{"compound": "Sc3C", "space_group": "R-3m", "system": "neutral C vacancy, 36-atom cell, Sc-rich", "method": "vdW-DF2", "remark": "doubtful: it includes the strain energy of another functional's geometry", "E_f [eV]": 0.3}
{"compound": "Ge3Lu3Ru2", "space_group": "Cmcm", "method": "DFT-HSE06", "computed bandgap [eV]": 0.0}
{"compound": "Hf2N4TiZr", "space_group": "R-3m", "system": "(11-20) facet, 7.9 Å thick", "method": "r2SCAN+rVV10", "electron work function [eV]": 3.4}
{"compound": "InNi4Pd2Sn", "space_group": "Amm2", "method": "OFR2", "DOS near E_F (about ±0.4 eV) [states/eV per atom]": 1.033}
{"compound": "BCaNPd", "space_group": "P4/nmm", "system": "barium incorporated on the calcium sublattice, 1 out of 16", "method": "PET-OMat-S (machine-learned potential)", "substitutional energy [eV]": 1.2}
{"compound": "ordered Ge0.75Si0.25O2", "space_group": "P2/m", "method": "vdW-DF3-opt1", "cell volume per atom [Å³ per atom]": 9}
{"compound": "CaZn4Si3", "space_group": "P4/mmm", "system": "neutral Si interstitial, 32-atom cell", "method": "DFT-r2SCAN", "DOS near E_F (about ±0.4 eV) [states/eV per atom]": 0.205}
{"compound": "chalcopyrite MgSiAs2", "space_group": "I-42d", "system": "Se substituting for Si, 1 in 8", "experiment": "undoped MgSiAs2 (I-42d): optical gap = 1.83 eV (at an unstated temperature)", "method": "DFT-r2SCAN", "computed largest spacing between adjacent energy levels near the Fermi level [eV]": 0.529, "computed HOMO-LUMO gap [eV]": 0.529}
{"compound": "CGeHf6Si2Ta2", "space_group": "C2", "method": "DFT-HSE06", "cell volume per atom [Å³ per atom]": 17}
{"compound": "InMgS4Sc", "space_group": "Imma", "system": "bismuth incorporated on the scandium sublattice, 1 out of 4", "method": "DFT-HSE06", "computed largest spacing between adjacent energy levels near the Fermi level [eV]": 1.133, "computed HOMO-LUMO gap [eV]": 1.133}
{"compound": "Mo2S6Ta", "system": "neutral sulfur vacancy (next to 2 Mo and 1 Ta) in a sheet, simulation box of 27 atoms", "method": "DFT-PBEsol", "DOS near E_F (about ±0.4 eV) [states/eV per atom]": 0.340}
{"compound": "SSn", "space_group": "I4/m", "system": "(110) facet, 11.8 Å thick", "method": "DFT-HSE06", "nearest-neighbor distance averaged over all atoms [angstrom]": 2.577, "height difference between the highest and lowest nuclei in the film [angstrom]": 11.25, "minimum distance between any two atoms [angstrom]": 2.567}
{"compound": "Ag3NaS3SeZr", "space_group": "R3m", "method": "GAM", "cell volume per atom [Å³ per atom]": 28}
{"compound": "Ag4Cu4Pt3Ru3", "space_group": "P-1", "method": "DFT-r2SCAN", "cell volume per atom [Å³ per atom]": 14}
{"compound": "Ga6AlAs4Sb3", "space_group": "Cm", "system": "neutral Sb vacancy (site 3 of 3), 42-atom cell, from the pure elements", "method": "DFT (LDA)", "remark": "doubtful: it includes the strain energy of another functional's geometry", "E_f [eV]": 2.9}
{"compound": "hexagonal perovskite Cl3CsV", "system": "(11-20) facet, 14.4 Å thick", "method": "r2SCAN+rVV10", "remark": "not the ground state", "magnetization M [μB per atom]": 0.6}